First-principles data

Task: estimate the DFT-r2SCAN result for the (11-1) surface of LuLiCl4 (P2/c).
Answer: surface energy γ 0.23 J/m2

Task: estimate the DFT-r2SCAN result for the (100) surface of Hf3MgN4 (Cmmm).
Answer: surface energy γ 1.52 J/m2

Task: estimate the DFT-r2SCAN result for AgAsS (Pnma).
Answer: elongation ratio of the Wulff shape 1.05, equilibrium crystal shape (ECS) flatness 1.164, surface area fraction of the dominant form on the equilibrium crystal shape 30 %, area-averaged γ of the equilibrium crystal shape (ECS) 0.36 J/m2 and ΔEf (5 nm particle) -0.051 eV per atom

Q: What does DFT-r2SCAN give for Pd15TcSe32 (P-1)?
A: The modulus of elasticity in shear is 28 GPa and the Young's modulus is 73 GPa.

Task: estimate the r2SCAN+rVV10 result for SmTl9Te6 (I4/m).
Answer: E_form -0.58 eV per atom

As measured, V6O11 (P-1) has a volume of 10.00 Å³/atom (diffraction).
Q: What does r2SCAN+rVV10 give for V6O11 (P-1)?
A: The atomic volume is 9.9 Å³/atom.

Task: estimate the DFT-r2SCAN result for Pt3La2Ge (R-3m).
Answer: magnetic moment 0.00 μB per atom

Task: estimate the r2SCAN+D4 result for LaSe2S (Cmcm).
Answer: sliding energy barrier 2.64 meV Å⁻² and sliding barrier ΔE_slide (larger value if there are two inequivalent gaps) 2.64 meV Å⁻²

Q: What does DFT-r2SCAN give for Hg3TeSe2 (Cc)?
A: The modulus of elasticity in shear is 14 GPa and the Young's modulus is 37 GPa.

Task: estimate the HSE06+TS (on r2SCAN+D4's structures) result for Ge4Se9 (Pca2_1) (scheme: MBD-FI, parts: layers).
Answer: exfoliation energy from HSE06 with the Tkatchenko–Scheffler correction 11.2 meV Å⁻²

Task: estimate the DFT-r2SCAN result for ordered Mg0.75Zn0.25S (Pm-3m).
Answer: B0 84 GPa

Q: What does r2SCAN+U give for Mo2V2O11 (R-3m)?
A: The magnetic moment is 0.00 μB per atom.

Task: estimate the the study of a defect (r2SCAN+rVV10, against HSE06's band edges) result for an In dopant on an As site (InAs) in AsS2 (P2_1).
Answer: defect formation energy at mid-gap under the most favorable growth conditions 1.07 eV

Task: estimate the DFT-r2SCAN result for the (001) surface of Au4Pd7Ce (P-1).
Answer: surface energy γ 1.00 J/m2

Q: What does DFT-PBEsol give for La4Si3 (I-43d)?
A: The atomic volume is 27.4 Å³/atom.

Task: estimate the DFT-r2SCAN result for the (103) surface of CuAl2-type NiTa2 (I4/mcm) (spin polarization neglected).
Answer: vacuum work function 4.16 eV

Q: What does DFT-HSE06 give for ordered Hf0.75Ti0.25N (R-3m)?
A: The calculated energy gap is 0.00 eV.

Task: estimate the r2SCAN+U result for CdRh2O4 (Fd-3m).
Answer: calculated direct band gap 1.26 eV

Task: estimate the DFT-r2SCAN result for the (010) surface of ordered Hf0.25Ti0.75O2 (P-1).
Answer: valence band maximum below the vacuum level 7.76 eV

In experiments on CdLi2SiS4 (Pmn21), the band gap is 3.76 eV.
Q: What does G0W0 with spin-orbit coupling give for CdLi2SiS4 (Pmn2_1)?
A: The calculated energy gap is 4.57 eV.

Q: What does r2SCAN+rVV10 give for GaAlSb2 (R3m)?
A: The magnetic moment is 0.00 μB per atom.

Task: estimate the DFT-r2SCAN result for In12V3SbO28 (P1) (no spin).
Answer: atomic volume 12.0 Å³/atom

Task: estimate the DFT-r2SCAN result for ScLa2Ge2 (P4/mbm) (spin polarization neglected).
Answer: atomic volume 26.2 Å³/atom

Task: estimate the DFT-HSE06 result for Sm2BaS4 (Pnma) (remark: 4f levels left out).
Answer: calculated energy gap 2.55 eV